According to WC, ScTiSi [P4/nmm] has an energy of formation of -0.73 eV per atom. According to AM05, Ga₂Te₅ [I4/m, No. 87] (+2.4% [001] uniaxial strain) has a volume of 31.8 Å³ per atom. According to PET-OMat-S (machine-learned potential), CaMg₂Cu₃ [P4/mmm, No. 123] has an elastic constant C44 of 30.44 GPa and a Poisson's ratio (Hill average) of 0.310. According to HSE06, LuInW₂O₈ [P3̄m1, No. 164] (constrained to the ScInW₂O₈ lattice) has a calculated smallest direct gap of 5.056 eV. According to r²SCAN, Ga3AlP2Sb2 [P3m1] (+1% uniaxial strain along [11-20]) has a lowest optical phonon at the zone centre (negative if imaginary) of 43.23 cm⁻¹. According to LDA, ordered LiCl₀.₅Br₀.₅ [P4̄m2, No. 115] (1 GPa) has a mean electronic relative permittivity of 2.760, a long-wavelength refractive index (mean over directions) of 1.661 and a birefringence (extraordinary less ordinary index) of -0.002. At the r²SCAN+D3(BJ) level, orthorhombic Sb2Se3 [Pnma] (-1% biaxial strain in the (010) plane) (remark: doubtful) shows an energy relative to the unstrained cell of 0.788 meV/atom. At the vdW-DF3-opt1 level, PtSe [P42/mmc] shows a calculated band gap of 0.00 eV. At the HSE06 level, Al₅B₂P₂Sb₅ [R3m, No. 160] (constrained to the Al₅B₂P₂As₅ lattice) shows a calculated band gap of 0.00 eV. At the PBEsol level, La₂NiInC [P4/mmm, No. 123] shows a density of states within about 0.2 eV of the Fermi level of 0.953 states/eV per atom, a shear modulus (Hill average) of 32.66 GPa, a Young's modulus (Hill average) of 86.87 GPa, an elastic constant C11 of 139.1 GPa, an elastic constant C12 of 39.06 GPa and an elastic constant C13 of 54.30 GPa. According to r²SCAN, KSr₂Nb₃O₁₀ [P4/mmm, No. 123] (remark: doubtful) has a hole mass (harmonic mean over directions) of 2.210 m_e. According to vdW-DF2, ZrAu₂Al [P6₃/mmc, No. 194] has a density of states within about 0.2 eV of the Fermi level of 0.675 states/eV per atom. According to PBEsol, LuTiNO₂ [I2₁2₁2₁, No. 24] has an energy of formation of -2.72 eV per atom. At the r²SCAN level, Li₂PbF₆ [P3̄1m, No. 162] shows a volume of 11.2 Å³ per atom. According to PBEsol, ordered ZnSe₀.₅Te₀.₅ [Pmn2₁, No. 31] has a volume of 25.0 Å³ per atom. According to PBEsol, HfPtSi [F4̄3m, No. 216] has a long-wavelength refractive index (mean over directions) of 3.913 and a birefringence (extraordinary less ordinary index) of 0.000. According to PET-MAD-S 1.6 (machine-learned potential), pyrite-type SnN₂ has a volume of 10.9 Å³ per atom. At the HSE06 level, ordered Ga₀.₈Al₀.₂P [Imm2, No. 44] shows a calculated band gap of 2.28 eV. At the r²SCAN level, CaAl2O4 [P6322] shows a calculated smallest direct gap of 4.063 eV. According to HSE06, AgZnHgI₅ [P1, No. 1] has a calculated band gap of 2.75 eV. According to WC, Hf₂MoCN₂ [Imm2, No. 44] has a density of states within about 0.2 eV of the Fermi level of 0.392 states/eV per atom. According to HSE06, Ti₂TaC₃ [P3̄m1, No. 164] (remark: without LO-TO splitting) has a top optical phonon of 692 cm⁻¹. At the WC level, MnAl [P4/mmm] shows a density of states within about 0.2 eV of the Fermi level of 0.985 states/eV per atom, a mean Fermi velocity of 2.749 10⁵ m/s, a spin polarisation near the Fermi level of -82.34 % and a largest spin moment on one atom of 1.800 μB. In experiments on MnAl (τ, P4/mmm), the ordered moment is 1.94 μB (for Mn). According to PBEsol, MgHg₂BeZn₂S₆ [Cm, No. 8] has an energy of formation of -0.73 eV per atom. According to PBEsol, hexagonal Mn₃Ge (-1.5% [0001] uniaxial strain) has a density of states within about 0.2 eV of the Fermi level of 1.274 states/eV per atom, a spin polarisation near the Fermi level of 53.35 %, a largest spin moment on one atom of 1.438 μB, an energy relative to the unstrained cell of 2.776 meV/atom and a uniaxial stress, positive in tension of -5.300 GPa. In experiments on unstrained Mn3Ge (hexagonal, breathing kagome, P63/mmc), the ordered moment is 2.2 μB (for Mn, 10 K, polarized neutron diffraction). According to PBEsol, TiGeO₄ [I4̄m2, No. 119] has an energy of formation of -2.39 eV per atom. According to HSE06, YMo₂B₆ [P6/mmm, No. 191] has a density of states within about 0.2 eV of the Fermi level of 0.398 states/eV per atom. According to PBEsol0, Sr2AuAs [R-3m] (remark: doubtful: it includes the strain energy of another functional's geometry) has an energy relative to the Fm-3m structure of 67.58 meV/atom. At the HSE06 level, Hf₂Zr₂O [P4/mmm, No. 123] shows an elastic constant C33 of 215.0 GPa, an elastic constant C44 of 102.2 GPa, a Poisson's ratio (Hill average) of 0.245, a longitudinal speed of sound in a polycrystal of 5.000 km/s, a transverse speed of sound in a polycrystal of 2.905 km/s and an elastic Debye temperature of 362.5 K. At the HSE06 level, Ca₂RhPt₃ [R3̄m, No. 166] shows a density of states within about 0.2 eV of the Fermi level of 0.312 states/eV per atom. According to WC, CaCuO₂ [P4/mmm, No. 123] (+1.6% biaxial strain parallel to (110)) has a density of states within about 0.2 eV of the Fermi level of 0.178 states/eV per atom, a mean Fermi velocity of 6.656 10⁵ m/s, an energy relative to the unstrained cell of 4.779 meV/atom and a mean in-plane stress, positive in tension of 4.071 GPa. At the Stillinger-Weber (force field) level, Hg₂Cd₄S₃Se₃ [P3m1, No. 156] shows a bulk modulus of 59 GPa.